Computed values

In experiments on Fe3Ga (Fm-3m) at ambient pressure, a = 5.812 Å. With r2SCAN meta-GGA, we obtain for D03 Fe3Ga (space group Fm-3m) (under an applied pressure of 6 GPa) a unit-cell parameter a of 5.729 angstrom, a density ρ of 8.381 g/cc, a mean nearest-neighbour distance of 2.481 angstrom, a shortest bond length from Ga to its first coordination sphere of 2.481 angstrom, a maximum first-shell bond length around gallium of 2.481 angstrom and a (V − V0)/V0 of -3.331 %.

Calculations on ordered CdS0.75Se0.25 (space group Amm2) with r2SCAN meta-GGA yield a unit-cell parameter a of 4.201 angstrom, a cell length b of 8.406 angstrom, a lattice parameter c of 11.88 angstrom, a density ρ of 4.947 g/cc and a mean nearest-neighbour distance of 2.558 angstrom.

Calculations on CrAu3 (space group Pm-3m) with r2SCAN meta-GGA yield a unit-cell parameter a of 4.089 angstrom, a density ρ of 15.61 g/cc, a mean nearest-neighbour distance of 2.891 angstrom and an average nearest-neighbor distance around Au (CN = 12) of 2.891 angstrom.

Calculations on Cu3NbSe3Te (space group R3m) with r2SCAN meta-GGA yield a unit-cell parameter a of 8.188 angstrom, a lattice parameter c of 9.766 angstrom, a density ρ of 5.693 g/cc and a mean nearest-neighbour distance of 2.464 angstrom.

Calculations on ordered Sc0.2In0.8N (space group I4/m) with HSE06 hybrid DFT yield a unit-cell parameter a of 7.281 angstrom, a lattice parameter c of 4.629 angstrom, a density ρ of 7.772 g/cc and a mean nearest-neighbour distance of 2.284 angstrom.

Calculations on ordered Mg0.5Hg0.5S (space group I-42d) with HSE06 hybrid DFT yield a unit-cell parameter a of 5.770 angstrom, a lattice parameter c of 11.64 angstrom, a density ρ of 4.955 g/cc, a mean nearest-neighbour distance of 2.479 angstrom and an average nearest-neighbor distance around Hg (CN = 4) of 2.563 angstrom.

When Ta2H (C222) is measured, a = 3.359, c = 3.398 Å (β, pseudo-cubic cell, gamma 90.5 deg, on the paper's own axes). Calculations on β-Ta2H with r2SCAN meta-GGA yield a unit-cell parameter a of 3.427 angstrom, a cell length b of 4.742 angstrom, a lattice parameter c of 4.763 angstrom, a density ρ of 15.57 g/cc and a mean nearest-neighbour distance of 1.929 angstrom.

With r2SCAN meta-GGA, we obtain for MgSnTe2 (space group R-3m) (under an applied pressure of 2 GPa) a unit-cell parameter a of 4.305 angstrom, a lattice parameter c of 42.39 angstrom, a density ρ of 5.833 g/cc and a mean nearest-neighbour distance of 3.022 angstrom.

Calculations on RhAl3 (space group Pm-3n) with r2SCAN meta-GGA yield a unit-cell parameter a of 4.869 angstrom, a density ρ of 5.290 g/cc and a mean nearest-neighbour distance of 2.506 angstrom.

Calculations on Rb2VMnF6 (space group Fm-3m) with HSE06 hybrid DFT yield a unit-cell parameter a of 8.457 angstrom, a density ρ of 4.292 g/cc and a mean nearest-neighbour distance of 2.280 angstrom.

With r2SCAN meta-GGA, we obtain for InAl5PAs5 (space group Pmm2) (under an applied pressure of 8 GPa) a unit-cell parameter a of 3.919 angstrom, a cell length b of 3.928 angstrom, a lattice parameter c of 16.63 angstrom, a density ρ of 4.252 g/cc, a mean nearest-neighbour distance of 2.384 angstrom and a shortest bond length from P to its first coordination sphere of 2.322 angstrom.

With r2SCAN meta-GGA, we obtain for CaGeTe2 (space group R-3m) (at 4 GPa) a unit-cell parameter a of 4.253 angstrom, a lattice parameter c of 21.25 angstrom, a density ρ of 5.506 g/cc, a mean nearest-neighbour distance of 2.995 angstrom, a shortest bond length from Ca to its first coordination sphere of 3.096 angstrom and a maximum first-shell bond length around calcium of 3.096 angstrom.

Calculations on Zr6CN5 (space group P4/mmm) with r2SCAN meta-GGA yield a unit-cell parameter a of 3.256 angstrom, a lattice parameter c of 13.84 angstrom, a density ρ of 7.122 g/cc and a mean nearest-neighbour distance of 2.288 angstrom.

When LaNiO2 (P4/mmm) is measured, a = 3.958, c = 3.363 Å (infinite-layer tetragonal, 300 K, powder XRD). Calculations on LaNiO2 (space group P4/mmm) with DFT (PBEsol) yield a unit-cell parameter a of 3.885 angstrom, a lattice parameter c of 3.350 angstrom, a density ρ of 7.540 g/cc, a mean nearest-neighbour distance of 2.098 angstrom, a shortest bond length from Ni to its first coordination sphere of 1.943 angstrom and a maximum first-shell bond length around nickel of 1.943 angstrom.

Calculations on La2CrMoO8 (space group C2) (under uniaxial strain of +3% in the [001] direction) with DFT (PBEsol) yield a unit-cell parameter a of 7.420 angstrom, a cell length b of 11.62 angstrom, a lattice parameter c of 5.248 angstrom, a density ρ of 5.718 g/cc, a mean nearest-neighbour distance of 1.893 angstrom and a shortest bond length from Mo to its first coordination sphere of 1.781 angstrom.

Calculations on Fe2CoIr6 (space group P-31m) (+4.5% equibiaxial strain in (0001)) with DFT (PBEsol) yield a unit-cell parameter a of 4.833 angstrom, a lattice parameter c of 6.233 angstrom, a density ρ of 17.44 g/cc, a mean nearest-neighbour distance of 2.570 angstrom, a shortest bond length from Ir to its first coordination sphere of 2.569 angstrom and a maximum first-shell bond length around iridium of 2.794 angstrom.

With r2SCAN meta-GGA, we obtain for MgZn3S3Se (space group R3m) a unit-cell parameter a of 3.906 angstrom, a lattice parameter c of 38.35 angstrom, a density ρ of 3.889 g/cc and a mean nearest-neighbour distance of 2.363 angstrom.

Calculations on Y3Rh2Ag (space group P4/mmm) with DFT (PBEsol) yield a unit-cell parameter a of 3.412 angstrom, a lattice parameter c of 10.61 angstrom, a density ρ of 7.802 g/cc, a mean nearest-neighbour distance of 2.956 angstrom, a shortest bond length from Y to its first coordination sphere of 2.919 angstrom and a maximum first-shell bond length around yttrium of 3.412 angstrom.

With r2SCAN meta-GGA, we obtain for TiNbNi2Zn2 (space group P-3m1) a unit-cell parameter a of 4.254 angstrom, a lattice parameter c of 5.114 angstrom, a density ρ of 8.058 g/cc, a mean nearest-neighbour distance of 2.490 angstrom, a shortest bond length from Zn to its first coordination sphere of 2.457 angstrom and a maximum first-shell bond length around zinc of 2.788 angstrom.

Calculations on SrGeF6 (space group Fm-3m) with r2SCAN meta-GGA yield a unit-cell parameter a of 8.411 angstrom, a density ρ of 3.062 g/cc, a mean nearest-neighbour distance of 1.875 angstrom, a shortest bond length from F to its first coordination sphere of 1.799 angstrom and a maximum first-shell bond length around fluorine of 1.799 angstrom.

Experiment gives unstrained Si3N4 (α, P31c) a = 7.748 Å (X-ray diffraction) and a density of 3.2 g/cm³ (ceramic, hot pressed). With r2SCAN meta-GGA, we obtain for α-Si3N4 (space group P31c) (+1.5% biaxial strain in the (11-20) plane) a unit-cell parameter a of 7.822 angstrom, a lattice parameter c of 5.704 angstrom, a density ρ of 3.122 g/cc, a mean nearest-neighbour distance of 1.737 angstrom, a shortest bond length from N to its first coordination sphere of 1.732 angstrom and a maximum first-shell bond length around nitrogen of 1.765 angstrom.

With r2SCAN meta-GGA, we obtain for Ti2ZrVGe2 (space group P-4m2) a unit-cell parameter a of 3.723 angstrom, a lattice parameter c of 7.264 angstrom, a density ρ of 6.318 g/cc, a mean nearest-neighbour distance of 2.623 angstrom, a shortest bond length from Ge to its first coordination sphere of 2.618 angstrom and a maximum first-shell bond length around germanium of 2.750 angstrom.

With r2SCAN meta-GGA, we obtain for GeSiO4 (space group Cmmm) (at 6 GPa) a unit-cell parameter a of 6.000 angstrom, a cell length b of 6.060 angstrom, a lattice parameter c of 2.764 angstrom, a density ρ of 5.443 g/cc, a mean nearest-neighbour distance of 1.791 angstrom and a shortest bond length from Si to its first coordination sphere of 1.775 angstrom.

Calculations on ZrTiPt2Si2 (space group P-4m2) with r2SCAN meta-GGA yield a unit-cell parameter a of 4.236 angstrom, a lattice parameter c of 5.996 angstrom, a density ρ of 9.035 g/cc, a mean nearest-neighbour distance of 2.581 angstrom, a shortest bond length from Pt to its first coordination sphere of 2.552 angstrom and a maximum first-shell bond length around platinum of 2.639 angstrom.